At the SCAN level, B1 Br3 O7 Pb7 (space group C2/c, no. 15) shows a lattice parameter a of 16.336 angstrom, a lattice constant b of 8.936 angstrom, a unit cell dimension c of 21.400 angstrom and a beta of 97.62 degrees.
According to BLYP, cubic SiP$_{2}$ has a heat of formation of 0.05 eV/atom.
At the HSE06 hybrid DFT level, alpha-TeO$_{2}$ (space group P4$_{1}$2$_{1}$2, no. 92) (remark: of the electrons alone, at long wavelengths) shows a refractive index n of 2.13 and a refractive index anisotropy (Δn) of 0.119. As measured, it has a refractive index of 2.35 and a size of the birefringence of 0.16 (paratellurite, single crystal, at 589 nm).
According to SCAN, α-Ti$_{3}$AlC$_{2}$ (remark: the same as without the splitting, since it is a metal in SCAN) has a highest Γ-point phonon frequency including LO-TO splitting of 677 cm-1.
According to HSEsol, eskolaite (Cr$_{2}$O$_{3}$) has a static dielectric constant κ of 10.0. When it is measured, the static permittivity is 12 (corundum, at about 2 MHz).
At the HSE06+D3 level, zinc-blende HgTe shows a bulk modulus of 48 GPa. Measurements on HgTe (F-43m) find a bulk modulus of 42.3 GPa.
At the SCAN level, Ca1 P2 Zn2 (space group P$\bar{3}$m1, no. 164) shows a heat of formation of -0.81 eV/atom.
According to DFT (PBE), tetragonal AgInS$_{2}$ has a cell volume per atom of 25.2 Å^3/atom. Measurements on AgInS2 (I-42d) find a volume of 24.16 Å³/atom (diffraction).
At the HSE06 hybrid DFT level, hexagonal Sc$_{3}$In shows a lattice parameter a of 6.400 angstrom and a unit cell dimension c of 5.237 angstrom. Experiment gives Sc3In (P63/mmc) a = 6.421 Å (Ni3Sn type).
According to revPBE+D3, bütschliite K$_{2}$Ca(CO$_{3}$)$_{2}$ has a bulk modulus of 45 GPa. Experiment gives it a bulk modulus of 48.8 GPa (single crystal, 298 K, single-crystal synchrotron XRD in helium to 6 GPa).
According to r2SCANh, alpha-La$_{2}$S$_{3}$ has a Debye temperature (Θ$_{D}$) of 304 K. As measured, it has a Debye temperature of 317 K (α).
At the vdW-DF2 level, spinel-type K$_{2}$Cd(CN)$_{4}$ shows a heat of formation of -0.26 eV/atom.